Calculated properties

Q: What does CHGNet 0.3.0 (machine-learned potential) give for the tin silicide SnSi3 (space group Imm2) (remark: without LO-TO splitting)?
A: The highest zone-center phonon frequency is 359 cm-1.

Q: What does HSE06 hybrid DFT give for the hafnium zirconium carbide Hf3ZrC4 (space group I4/mmm)?
A: The calculated band gap is 0.00 eV.

Q: What does PET-MAD-S 1.6 (machine-learned potential) give for rock-salt thallium(I) bromide?
A: The volume is 37.2 Å³/atom.
Experimentally, TlBr (Pm-3m) has a volume of 31.52 Å³/atom (diffraction).

Q: What does PET-MAD-S 1.6 (machine-learned potential) give for Ge4SSeTe2 (space group R-3m)?
A: The elastic constant C44 is 52.30 GPa, the Poisson's ratio (Hill average) is 0.230, the longitudinal speed of sound in a polycrystal is 4.282 km/s, the transverse speed of sound in a polycrystal is 2.535 km/s and the elastic Debye temperature is 290.4 K.